With hybrid DFT (HSE06), we obtain for Cd2B2O5 (P-1) a V/N of 11.8 Å^3/atom. When it is measured, the volume is 11.68 Å³/atom (293 K, diffraction).
With DFT (r2SCAN), we obtain for Li₄B₃C₅ (Cmm2, No. 35) a V/N of 7.3 Å^3/atom.
With r2SCAN+rVV10, we obtain for CsSn2Cl6 (Fm-3m) a V/N of 33.6 Å^3/atom.
Calculations on Ba₃InN₃ (P6₃/m, No. 176) with DFT (r2SCAN) yield a V/N of 24.1 Å^3/atom.
With DFT (r2SCAN), we obtain for YFe4P12 (Im-3) a V/N of 13.7 Å^3/atom.
Calculations on ScZr₂ (Immm, No. 71) with DFT (r2SCAN) yield a V/N of 23.6 Å^3/atom.
With r2SCAN+U+rVV10, we obtain for beta-V₂O₅ a V/N of 11.1 Å^3/atom. Measurements on V2O5 (Pmmn) find a volume of 12.91 Å³/atom (diffraction).
Calculations on Cu₆GeAs (Fm-3m, No. 225) with DFT (LDA) yield a V/N of 12.0 Å^3/atom.
With HSE06+D3, we obtain for Mg₂GeS₃ (P-3m1, No. 164) a V/N of 17.6 Å^3/atom.
With DFT (r2SCAN), we obtain for sulvanite-type Cu₃TaTe₄ a V/N of 26.5 Å^3/atom.
With DFT (r2SCAN), we obtain for NiBe₂Al₄ (Cmcm, No. 63) a V/N of 12.9 Å^3/atom.
Calculations on MgSi12C12 (P3m1) with hybrid DFT (HSE06) yield a V/N of 10.5 Å^3/atom.
Calculations on K₇Pd₆Se₁₂I (R3m, No. 160) with hybrid DFT (HSE06) yield a V/N of 28.4 Å^3/atom.
Calculations on NaSc₃O₃N (Pm-3m, No. 221) with DFT (r2SCAN) yield a V/N of 10.9 Å^3/atom.
Calculations on Cu(CO)(HF)(BF4) (P21/m) with r2SCAN+U+rVV10 yield a V/N of 12.1 Å^3/atom.
With hybrid DFT (HSE06), we obtain for Cs₂Tl₈Al₁₀HfGe₉O₄₀ (P-4, No. 81) a V/N of 19.1 Å^3/atom.
With DFT (r2SCAN), we obtain for KBa₅Bi₆O₁₈ (P3, No. 143) a V/N of 16.3 Å^3/atom.
With DFT (r2SCAN), we obtain for SrHoNiH5 (P213) a V/N of 12.1 Å^3/atom.
Calculations on B2 LuIr (Pm-3m) with DFT (r2SCAN) yield a V/N of 18.6 Å^3/atom. When it is measured, the volume is 18.46 Å³/atom (diffraction).
With DFT-PBEsol, we obtain for Li3TaO4 (C2/m) a V/N of 9.3 Å^3/atom. In the lab, Li3TaO4 (C2/c) shows a volume of 9.43 Å³/atom (293 K, diffraction).
Calculations on TiTaO₄ (I4₁md, No. 109) with r2SCAN+U yield a V/N of 11.4 Å^3/atom.
With DFT (r2SCAN), we obtain for GaAlO3 (R-3) a V/N of 9.1 Å^3/atom.
With r2SCAN+rVV10, we obtain for LuAgS₂ (I4₁md, No. 109) a V/N of 20.7 Å^3/atom.
Calculations on CrRu₅B₁₂ (P-6m2, No. 187) with DFT (r2SCAN) yield a V/N of 8.7 Å^3/atom.